{"compound": "Ga3NSb2", "space_group": "I-4m2", "system": "(100) facet, film 3.9 angstroms in thickness", "method": "RPBE", "remark": "doubtful", "N(E) within ~0.2 eV of EF [states/eV per atom]": 0.102}
{"compound": "Hf2NiPtGe2", "space_group": "P-4m2", "method": "PBE0", "calculated band gap [eV]": 1.33}
{"compound": "Ba2ScTaO6", "space_group": "Amm2", "method": "DFT (PBE)", "a-axis lattice constant [angstrom]": 8.393, "unit-cell parameter b [angstrom]": 5.877, "c lattice constant [angstrom]": 5.888}
{"compound": "CoPt", "space_group": "R-3m", "method": "DFT (r2SCAN)", "N(E) within ~0.2 eV of EF [states/eV per atom]": 0.839, "mean Fermi velocity ⟨vF⟩ [10⁵ m/s]": 4.606, "spin polarization around the Fermi energy [%]": -62.22, "largest local magnetic moment (spin contribution) [μB]": 2.063, "lab value": "CoPt (CuAuI type, P4/mmm): ordered moment 1.6 μB (for Co, ordered)"}
{"compound": "cubic TiS2", "method": "DFT (PBE)", "mean atomic volume [Å^3/atom]": 19.7, "lab value": "TiS2 (C2/m): volume 39.12 Å³/atom (diffraction)"}
{"compound": "TaNb2N3", "space_group": "Amm2", "system": "(010) facet, film 4.4 angstroms in thickness", "method": "DFT (r2SCAN)", "E_surf [J/m²]": 3.33}
{"compound": "Rb2SnF6", "space_group": "P-3m1", "system": "(10-10) facet, film 21.4 angstroms in thickness", "method": "PBE0@PBE", "electron affinity [eV]": 1.50}
{"compound": "Ag2Cu3Al5", "space_group": "C2/m", "system": "(010) surface, 8.3 Å film", "method": "PBE+D3(BJ)", "WF [eV]": 4.67}
{"compound": "SnPtSe4", "system": "2D slab", "method": "DFT (PBE)", "mh* (harmonic average over directions) [m_e]": 0.404}
{"compound": "aragonite-type PbCO3", "system": "(010) facet, film 10.5 angstroms in thickness", "method": "SCAN", "remark": "doubtful: it includes the strain energy of another functional's geometry", "E_surf [J/m²]": 0.41}
{"compound": "ordered Zr0.25Ti0.75Si2", "space_group": "Cm", "system": "neutral Si vacancy (site 1 of 6), relative to the pure elements, supercell of 24 atoms", "method": "SevenNet-l3i5 (machine-learned potential)", "ΔEf [eV]": 1.04}
{"compound": "ordered Cd0.5Zn0.5SiO3", "space_group": "R3", "system": "neutral Si vacancy (site 2 of 2), relative to the pure elements, supercell of 40 atoms", "method": "DFT (r2SCAN)", "remark": "doubtful: it includes the strain energy of another functional's geometry", "ΔEf [eV]": 14.04}
{"compound": "RuSeTe", "space_group": "Pmn21", "system": "(100) facet, film 3.9 angstroms in thickness", "method": "hybrid DFT (HSE06)", "calculated band gap [eV]": 0.00}
{"compound": "MoWO6", "space_group": "P4mm", "method": "PET-OMAD-S (machine-learned potential)", "remark": "doubtful: the cell and its end members may not have kept one structure", "ΔE_mix vs. P4/nmm WO3 and P4/nmm MoO3 [meV per atom]": 2.871}
{"compound": "ordered In0.5Ga0.5N", "space_group": "P3m1", "system": "(11-20) facet, film 10.1 angstroms in thickness", "method": "PET-MAD-S 1.6 (machine-learned potential)", "E_surf [J/m²]": 1.39}
{"compound": "ordered BeAl0.5Ga1.5O4", "space_group": "Pm", "method": "DFT (PBEsol)", "remark": "doubtful: it includes the strain energy of another functional's geometry", "ΔEf [eV atom⁻¹]": -2.36}
{"compound": "ilmenite-type ZnGeO3", "space_group": "R-3", "system": "(11-20) surface, 10.0 Å film", "method": "PET-MAD-S 1.6 (machine-learned potential)", "E_surf [J/m²]": 1.41}
{"compound": "In5GaAs6", "space_group": "Amm2", "system": "neutral In vacancy (next to 6 As and 2 In), relative to the pure elements, supercell of 24 atoms", "method": "DFT (PBEsol)", "ΔEf [eV]": 0.85}
{"compound": "Mg5Zn", "space_group": "P2/m", "system": "Ag-for-Zn substitution, on 1 of 4 sublattice sites", "method": "PET-MAD-S 1.6 (machine-learned potential)", "energy of substitution [eV]": -0.21}
{"compound": "MnFe2Pd2Ni7", "space_group": "Pm", "system": "Al-for-Ni substitution (site 5 of 7), doped with 14.3% aluminum", "method": "DFT (PBE)", "a-axis lattice constant [angstrom]": 5.271, "unit-cell parameter b [angstrom]": 3.558, "c lattice constant [angstrom]": 8.329, "average distance from the impurity site to the 12 nearest atoms [angstrom]": 2.609, "volumetric strain based on volume per atom [%]": 2.086}
{"compound": "MgCl2", "space_group": "Pna21", "method": "DFT (r2SCAN)", "mean atomic volume [Å^3/atom]": 28.2, "lab value": "MgCl2 (P-3m1): volume 22.68 Å³/atom (diffraction)"}
{"compound": "ordered Cd0.5Zn0.5Cl2", "space_group": "C2/m", "method": "PBE+D3(BJ)", "bulk modulus B [GPa]": 23}
{"compound": "GaP", "system": "(110) facet, film 9.6 angstroms in thickness", "method": "PBE0@PBE", "calculated band gap [eV]": 2.23, "lab value": "bulk GaP (zinc-blende, F-43m): band gap 2.3 eV (indirect)"}
{"compound": "chalcopyrite CuInSe2", "space_group": "I-42d", "system": "(110) surface, 6.1 Å film", "method": "PBE+D3", "calculated lowest direct band-gap energy E_dir [eV]": 1.000, "lab value": "bulk CuInSe2 (chalcopyrite, I-42d): band gap 1.02 eV"}